First-principles data

When RhPdH4 in #123 is calculated with r2SCAN meta-GGA, the cell volume per atom is 7.0 Å3/atom.
When Ti2IrB2 in #65 is calculated with r2SCAN meta-GGA, the cell volume per atom is 11.0 Å3/atom.
We ran r²SCAN+rVV10 on Ge2HI in P3m1 and found that its cell volume per atom is 25.0 Å3/atom.
We ran r2SCAN meta-GGA on thorium(IV) tungstate in #87 and found that its cell volume per atom is 19.4 Å3/atom.
We ran r²SCAN+rVV10 on RbLi3Cl4 in #12 and found that its cell volume per atom is 23.3 Å3/atom.
When Li2PdSe2 in #71 is calculated with DFT (PBE), the cell volume per atom is 21.6 Å3/atom.
When Cs2Cu2GeS4 in #21 is calculated with rev-vdW-DF2, the cell volume per atom is 26.3 Å3/atom.
When Bi2IBr in C2/m is calculated with r²SCAN+D3, the cell volume per atom is 37.5 Å3/atom.
We ran r²SCAN+rVV10 on MgTaCO in P4/nmm and found that its cell volume per atom is 10.5 Å3/atom.
We ran r2SCAN meta-GGA on Co2Sn3Te3 in #148 and found that its cell volume per atom is 24.0 Å3/atom.
When Rb2SbCl2F3 in Cmc21 is calculated with r2SCAN meta-GGA, the cell volume per atom is 24.8 Å3/atom.
When dichlorodioxomolybdenum(VI) in #36 is calculated with r²SCAN+D4, the cell volume per atom is 20.9 Å3/atom.
When Li3NbO3 in #187 is calculated with r2SCAN meta-GGA, the cell volume per atom is 9.6 Å3/atom.
We ran r²SCAN+rVV10 on HgSeO2F in #14 and found that its cell volume per atom is 17.6 Å3/atom.
When Na2TiSe3 in C2/c is calculated with r²SCAN+rVV10, the cell volume per atom is 24.5 Å3/atom.
When LaOsPO in #129 is calculated with r2SCAN meta-GGA, the cell volume per atom is 17.5 Å3/atom.
In experiments on GaSe (P-6m2), the volume is 24.14 Å³/atom (diffraction). We ran r2SCAN meta-GGA on GaSe in P-6m2 and found that its cell volume per atom is 25.7 Å3/atom.
We ran r2SCAN meta-GGA on CaGa2F6 in P21/c and found that its cell volume per atom is 21.5 Å3/atom.
When LiBrO3 in #173 is calculated with r2SCAN meta-GGA, the cell volume per atom is 12.8 Å3/atom.
Experimentally, LiBeP (P4/nmm) has a volume of 13.15 Å³/atom (diffraction). We ran HSE06 hybrid DFT on LiBeP in F-43m and found that its cell volume per atom is 12.7 Å3/atom.
We ran r2SCAN meta-GGA on LiCuHfS3 in #36 and found that its cell volume per atom is 18.7 Å3/atom.
When PrAcO2Te in #59 is calculated with r2SCAN meta-GGA, the cell volume per atom is 23.3 Å3/atom.
When Ti4AlSi7 in I-4m2 is calculated with r2SCAN meta-GGA, the cell volume per atom is 14.3 Å3/atom.
When HgTe2O5 in #2 is calculated with r²SCAN+rVV10, the cell volume per atom is 16.0 Å3/atom.